DFT results

crystal	space group	case	method	remark	result	experimental value
Au3Ag2Zn2	C2/m	(001) surface, 18.9 Å film	PBEsol	-	work function 4.72 eV	-
Ca8AuBi5	#82	neutral antisite bismuth on the calcium sublattice (site 2 of 2), supercell size: 28 atoms	r2SCAN	-	M_tot per cell 1 μ_B; largest on-site spin moment 0.136 μ_B	-
BeZnCd8S4Te6	#6	-	r2SCAN	-	orientationally averaged effective hole mass (harmonic average) 0.285 m_e; ΔH_mix relative to BeCd4S2Te3 (R3m) and ZnCd4S2Te3 (R3m) -1.216 meV atom⁻¹	-
AlGeTe3	P-31m	-	r²SCAN+D3(BJ)	-	ΔE_f -0.29 eV/atom	-
SrMgBiI	#166	atomically thin sheet, 2-layer	HLE17	-	E_vac − E_CBM 4.40 eV	-
La8Sb5Te	#82	molybdenum atom occupying an antimony lattice site (site 2 of 2), sublattice concentration 1/10	SevenNet-l3i5 (machine-learned potential)	-	energy of substitution 4.29 eV	-
BaAl2Ti2O8	#147	-	SevenNet-l3i5 (machine-learned potential)	-	lowest Γ-point phonon frequency excluding acoustic modes (imaginary reported as negative) 81.06 1/cm	-
sellaite (MgF2)	-	(110)-oriented surface, thickness t = 16.4 Å	LDA	-	computed bandgap energy 5.82 eV	bulk MgF2 (P42/mnm): band gap = 12.4 eV (reflectance)
(110) Na5Cl4Br surface	#12	thickness t = 15.1 Å	r²SCAN+D4	-	E_vac − E_CBM 1.52 eV	-
(110) Sr2HgGe surface	#225	thickness t = 13.6 Å	r2SCAN	-	surface energy per unit area 0.64 J/m2	-
A15 Ta3Sn	-	calcium atom occupying a tin lattice site, sublattice concentration 1/8	r2SCAN	-	length of lattice vector a 5.309 angstrom; average distance from the dopant site to its 12 nearest neighbors 3.029 angstrom; lattice volume change on a per-atom basis 0.914 %	-
Mo2Ga2C	P63/mmc	As substituting for Ga, 1 in 16	HSE12s	-	average DOS within approximately ±0.4 eV of the Fermi level 0.293 states/eV per atom	-
cubic Laves phase TaCr2	-	cobalt atom occupying a tantalum lattice site, sublattice concentration 1/8	TM	doubtful: it includes the strain energy of another functional's geometry	energy of substitution 1.72 eV	-
In4Ga3AlSe8	#111	neutral indium vacancy, supercell size: 32 atoms	r2SCAN	-	mean outward NN displacement Δr around the defect -0.149 angstrom; max. displacement of host atoms 1.764 angstrom	-
TiNb4Mo5	P4/mmm	(110) surface, 9.0 Å film	PET-OMAD-S (machine-learned potential)	-	surface energy per unit area 2.59 J/m2	-
(110) TiVAl2 surface	#123	thickness t = 7.7 Å	HSE06	doubtful: it includes the strain energy of another functional's geometry	surface energy per unit area 1.90 J/m2	-
Cu2MnGeSe4	#121	neutral antisite selenium on the germanium sublattice, supercell size: 32 atoms	HISS	-	M_tot per cell 20 μ_B; largest on-site spin moment 4.551 μ_B	-
Ca2Zn3Ga4Si	#21	-	OFR2	-	average DOS within approximately ±0.4 eV of the Fermi level 0.249 states/eV per atom	-
(100) Fe3Al2 surface	#43	thickness t = 4.3 Å	PBEsol	doubtful: the cell's symmetry or starting geometry may have kept it from a lower structure	work function 4.59 eV	-
(110) HfGeO4 surface	#141	thickness t = 11.8 Å	optB86b-vdW	-	ionization potential (IP) 7.96 eV	-
MnFeHfSi2	I-4m2	-	PBEsol	-	ΔE_f -0.64 eV/atom	-
Hf12Ir3Pt	#202	-	PET-MAD-S 1.6 (machine-learned potential)	-	mean atomic volume 19.2 Å3/atom	-
TiTa4Mo5	P4/mmm	(110) surface, 9.0 Å film	HSE03	-	work function 4.72 eV	-
ZrPt5Zn4	P4/mmm	(110) surface, 4.1 Å film	PET-OMAD-S (machine-learned potential)	-	surface energy per unit area 1.59 J/m2	-
Ni2Cu2Al3	#160	-	r2SCAN	-	ΔE_f -0.10 eV/atom	-
KRbU2O6	#225	-	PBE0	-	computed bandgap energy 4.24 eV	-
SnSi3C	#12	neutral silicon vacancy (next to 1 C), supercell size: 30 atoms	HSE06	-	average DOS within approximately ±0.4 eV of the Fermi level 0.230 states/eV per atom	-
Ba3Ga2Ge2	#71	-	r²SCAN+rVV10	-	average DOS within approximately ±0.4 eV of the Fermi level 0.374 states/eV per atom	-
RuRhZnSn	#216	neutral tin vacancy, supercell size: 32 atoms	optB86b-vdW	-	average DOS within approximately ±0.4 eV of the Fermi level 0.708 states/eV per atom	-
Hf5C4O	C2/m	-	r2SCAN	-	length of lattice vector a 10.81 angstrom; b 3.264 angstrom; cell parameter along the c axis 8.002 angstrom	-
Mo4S2SeTe5	#156	arsenic atom occupying a sulfur lattice site (site 2 of 2), sublattice concentration 1/6	r²SCAN+rVV10	-	energy of substitution 1.35 eV	-
(001) TiW2 surface	#139	thickness t = 19.0 Å	r²SCAN+SOC	-	surface energy per unit area 4.58 J/m2	-